| Compound | Space group | Case | Theory | Remark | Result | measured |
|---|---|---|---|---|---|---|
| Ga2AlP3 | I-4m2 | (100) surface, 3.9 Å film | GGA-PBEsol | - | calculated smallest direct gap 2.023 eV | - |
| AlNbN2 | R-3m | (11-20) surface, 8.7 Å film | GGA-PBEsol | - | density of states within about 0.2 eV of the Fermi level 0.263 states/eV per atom | - |
| L21 TiFe2Sn | - | - | GGA-PBE | - | lattice constant a 6.041 Å | a = 6.065 Å (L2_1 full Heusler, 300 K, synchrotron powder XRD) |
| ZrGa2-type TiAl2(010) slab | - | 18.2 Å thick film | GGA-PBE | - | surface energy 1.56 J/m² | - |
| W2Mo2Se3STe4 | - | 2D sheet | r²SCAN | doubtful | electron affinity 4.35 eV | - |
| LaAgF4 | R-3m | Vac_Ag^{×}, periodic cell with 24 atoms | HSE06@PBE | - | calculated widest gap near the Fermi level 4.062 eV; calculated gap between filled and empty levels 0.147 eV | - |
| Cu5AuSn2 | Amm2 | - | r²SCAN | - | density of states within about 0.4 eV of the Fermi level 0.256 states/eV per atom | - |
| MnCo3 | Pm-3m | - | SCAN | doubtful: it includes the strain energy of another functional's geometry | energy of formation 0.08 eV per atom | - |
| In2S3(10-11) slab | R-3c | 8.2 Å thick film | SevenNet-l3i5+D3(BJ) (machine-learned potential) | - | surface energy 0.23 J/m² | - |
| ordered Ga0.5Al0.5P(11-20) slab | P3m1 | 7.7 Å thick film | HSE06@PBE | - | electron affinity 3.58 eV | - |
| Mg4Cr4P4BrCl3 | Imm2 | - | GGA-PBEsol | - | energy of formation -0.34 eV per atom | - |
| Zr6C2PN | R3 | - | rSCAN | - | calculated band gap 0.00 eV | - |
| Fe4Co | I4/m | - | BLYP | - | net moment 2.36 μB per atom | - |
| BeCdZn2S4 | P3m1 | - | GGA-PBEsol | - | lattice constant a 3.761 Å; lattice constant c 12.54 Å | - |
| monoclinic HfO2(010) slab | - | 10.3 Å thick film | GLLB-SC | - | calculated band gap 5.58 eV | bulk HfO2 (monoclinic, P21/c): band gap = 6.0 eV (approximate) |
| CrTaTe4 | Pmn2_1 | 2D sheet, 1L | rev-vdW-DF2 | - | density of states within about 0.2 eV of the Fermi level 0.311 states/eV per atom; spin polarisation near the Fermi level -33.58 %; largest spin moment on one atom 2.676 μB | - |
| InGaO3 | R3c | - | r²SCAN | - | calculated widest gap near the Fermi level 2.388 eV; calculated gap between filled and empty levels 2.388 eV | InGaO3 (β-Ga2O3 type, C2/m): band gap = 3.3 eV (approximate) |
| Ba2N(11-20) slab | R-3m | 9.9 Å thick film | r²SCAN | - | density of states within about 0.2 eV of the Fermi level 0.405 states/eV per atom | - |
| Cu2BiSbS4 | Pmn2_1 | - | LDA | doubtful: it includes the strain energy of another functional's geometry | energy of formation -0.36 eV per atom | - |
| WSeTe | P-3m1 | 2D sheet, 2 monolayers | rev-vdW-DF2 | doubtful | electron affinity 4.64 eV | - |
| InGa3Se3S | P3m1 | Sn_In, (0001) biaxial strain ε_∥ = +2% (ordered-cell indexing), 1 of 4 sublattice sites | PBE+D3(BJ) | - | substitution energy 1.06 eV | - |
| alpha-quartz-type BeF2(0001) slab | - | 7.0 Å thick film | GGA-PBE | - | surface energy 0.77 J/m² | - |
| CsCl-type MgAu(110) slab | - | 14.0 Å thick film | GGA-PBE | - | mean distance to the nearest neighbour 2.836 Å; distance between the film's outermost nuclei 11.72 Å; shortest distance between two atoms 2.793 Å | - |
| CoNiSi2(010) slab | Pmc2_1 | 5.8 Å thick film | r²SCAN | - | density of states within about 0.2 eV of the Fermi level 0.725 states/eV per atom | - |